Calculated properties

SrY₂Al₂O₇ (I4/mmm, No. 139) | r2SCAN | volume: 11.1 Å³/atom
BiCd2O2(AsO4) (Cmc21) | PBE | volume: 15.0 Å³/atom
LuCoO₃ perovskite | r2SCAN+U | volume: 9.9 Å³/atom; vs observed: volume 10.01 Å³/atom (diffraction)
AgScTe2 (P3m1) | r2SCAN+rVV10 | volume: 28.8 Å³/atom
YbIrH₇ (P4̄, No. 81) | r2SCAN+D4 | volume: 10.1 Å³/atom
LaPrFe2O6 (Pmc21) | r2SCAN+U | volume: 12.2 Å³/atom
K2CuF5 (P4/mmm) | r2SCAN | volume: 16.3 Å³/atom
BaBiAuO₂ (P2₁/m, No. 11) | r2SCAN+rVV10 | volume: 22.0 Å³/atom
AuI (P4₂/ncm, No. 138) | HSE06 | volume: 40.4 Å³/atom
AgIrF₆ (R3̄, No. 148) | r2SCAN+rVV10 | volume: 13.6 Å³/atom
ScMoB₄ (R3̄m, No. 166) | r2SCAN | volume: 9.5 Å³/atom
Cs₂V₅O₁₃ (I4mm, No. 107) | r2SCAN | volume: 17.9 Å³/atom
trigonal Se (P3₁21, No. 152) | PBE | volume: 29.8 Å³/atom; vs observed: volume 26.10 Å³/atom (diffraction)
PdBi (P2₁3, No. 198) | r2SCAN | volume: 21.6 Å³/atom; vs observed: PdBi (P63/mmc): volume 22.04 Å³/atom (diffraction)
YCoNi₄ (Pmc2₁, No. 26) | r2SCAN | volume: 13.4 Å³/atom
CsNp₂O₇ (P2₁, No. 4) | r2SCAN | volume: 18.1 Å³/atom
Rb₂KMoF₆ (Fm3̄m, No. 225) | r2SCAN | volume: 18.6 Å³/atom; vs observed: volume 17.69 Å³/atom (diffraction)
AgCoF₅ (C2/c, No. 15) | r2SCAN+U | volume: 12.6 Å³/atom; vs observed: volume 13.41 Å³/atom (293 K, diffraction)
TaNiPt (Pbcm) | r2SCAN | volume: 14.7 Å³/atom
Ti₂ON₂ (Ibca, No. 73) | r2SCANh | volume: 10.4 Å³/atom
Ta2Ni3 (Immm) | r2SCAN | volume: 13.5 Å³/atom
Zr₂PdZn (Fm3̄m, No. 225) | PBE | volume: 18.9 Å³/atom
chalcopyrite AgInSe₂ (I4̄2d, No. 122) | r2SCAN+rVV10 | volume: 27.6 Å³/atom; vs observed: volume 27.27 Å³/atom (diffraction)
EuPb₂P₂ (P6₃/mmc, No. 194) | r2SCAN+rVV10 | volume: 30.3 Å³/atom
OsCl₄ (I4/mmm, No. 139) | r2SCAN+rVV10 | volume: 23.2 Å³/atom
Ba₂FeO₃Br (P4/nmm, No. 129) | r2SCAN+U+rVV10 | volume: 18.6 Å³/atom
RaMg2FeH8 (P-3m1) | r2SCAN | volume: 10.7 Å³/atom
Th₄BC₂ (I4/mmm, No. 139) | r2SCAN | volume: 21.3 Å³/atom
ordered LiBr₀.₂Cl₀.₈ (R3̄m, No. 166) | PBE | volume: 17.8 Å³/atom
BaCuSbSe3 (Cmcm) | r2SCAN+rVV10 | volume: 25.5 Å³/atom
LiSc₂SbTe₂ (P3̄m1, No. 164) | r2SCAN | volume: 26.0 Å³/atom
CsLiMnO₃ (Cmcm, No. 63) | r2SCAN+U | volume: 14.2 Å³/atom